- CaTlO6I (space group P312), cell parameters taken from BaTlO6I: r2SCAN elastic stiffness c33 46.82 GPa, elastic stiffness c44 4.39 GPa, VRH Poisson's ratio 0.412
- BaAl2O4 (space group P6322), -2.4% biaxial strain in the (0001) plane: MACE-MPA-0 (machine-learned potential) volume per atom 14.9 Å³ per atom; vs lab value: unstrained BaAl2O4 (P6322): volume 14.88 Å³/atom (diffraction)
- V5Sb4 (space group I4/m): PBEsol calculated band gap E_g 0.00 eV
- C18H10Cl2Bi2 (space group P2_1/c): DD-r²SCANH calculated smallest direct gap 4.459 eV
- Hf4MoN3 (space group P6_3/mmc): MACE-MPA-0 (machine-learned potential) polycrystalline shear modulus in the Voigt-Reuss-Hill approximation 93.28 GPa, VRH-averaged elastic modulus E 249.2 GPa, elastic stiffness c11 393.1 GPa, elastic stiffness c12 190.2 GPa, elastic stiffness c13 186.6 GPa, elastic stiffness c33 366.0 GPa
- C24H20Si (space group P-42_1c), ε_biax = -1% in the (110) plane: r²SCAN+D3(BJ)-ATM calculated band gap E_g 4.24 eV
- ordered Hf0.5Ti0.5ZrO (space group Pm), Pm-ordered, unlike-pair fraction 46%: EV93 calculated band gap E_g 0.00 eV
- NaCdF3 (space group R3c), +2% strain along [11-20], no Poisson relaxation: HSE06 calculated band gap E_g 5.47 eV
- Cd4SnSiO8 (space group P2/m): r2SCAN formation enthalpy -1.70 eV/atom
- corundum-type In2O3 (space group R-3c), -3% axial strain in the [1-100] direction: DSH calculated smallest direct gap 3.549 eV; vs lab value: unstrained In2O3 (cubic bixbyite, Ia-3): band gap 2.7 eV (single crystal, photoemission)
- TiPtAg2 (space group P2_1/m): r2SCAN average nearest-neighbor distance at the 12-coordinate Ag site 2.879 Å
- La2ScGaO6 (space group C2/m): r²SCAN+rVV10 volume per atom 12.4 Å³ per atom
- MgHg2Se3 (space group Cc): B3LYP calculated smallest direct gap 1.222 eV
- CsMnBr3 (space group P63/mmc): PBEsol+DMFT (remark: not the ground state) maximum long-time d-shell magnetic moment in the paramagnetic phase 4.846 μB, max. d-shell μ_inst 4.861 μB
- Lu2ScO2 (space group I4/mmm): r2SCAN formation enthalpy -2.31 eV/atom
- Zn3Hg3Se5Te (space group C2/m): PBEsol volume per atom 21.6 Å³ per atom